ScIn2AlO6 (R3) by LDA => mean atomic volume 11.1 Å3/atom
rock-salt scandium(III) nitride (No. 225) by GGA-PBEsol => mean atomic volume 11.1 Å3/atom; vs observed: volume 10.94 Å³/atom (diffraction)
vacancy-ordered double perovskite cesium hexaiodoplatinate(IV), +0.8% equibiaxial strain in (111) by r²SCAN+rVV10 => mean atomic volume 41.2 Å3/atom; vs observed: unstrained Cs2PtI6 (Fm-3m): volume 38.59 Å³/atom (diffraction)
cubic ordered Ge$_{0.5}$Sn$_{2.5}$N$_{4}$ (No. 216), +3% [001] uniaxial strain by GGA-PBEsol => mean atomic volume 12.8 Å3/atom
trigonal Ge$_{2}$P$_{2}$Te$_{5}$ (No. 164) by rev-vdW-DF2 => mean atomic volume 26.3 Å3/atom
RuNi (R-3m), +2% biaxial strain in the (0001) plane by LAK => mean atomic volume 13.1 Å3/atom
tetragonal C$_{3}$NiSb$_{4}$ (No. 121), under 4 GPa pressure by PET-OMat-S (machine-learned potential) => mean atomic volume 17.9 Å3/atom
tetragonal barium dioxide by GGA-PBEsol => mean atomic volume 16.2 Å3/atom; vs observed: volume 16.33 Å³/atom (diffraction)
hexagonal boron nitride, +0.8% [11$\bar{2}$0] uniaxial strain by GFN1-xTB (tight binding) => mean atomic volume 9.2 Å3/atom; vs observed: unstrained BN (P63/mmc): volume 9.04 Å³/atom (diffraction)
tetragonal O$_{5}$SnW (No. 107) by GGA-PBE => mean atomic volume 19.1 Å3/atom
Ge2Si5C5 (Cm), at 12 GPa by GGA-PBE (remark: doubtful: the cells may differ in a second way, such as a distortion that only some of them made, so their differences needn't come from the stated change) => mean atomic volume 12.2 Å3/atom
rhombohedral CdCuO$_{6}$Sn$_{2}$ (No. 146) by GGA-PBE => mean atomic volume 12.6 Å3/atom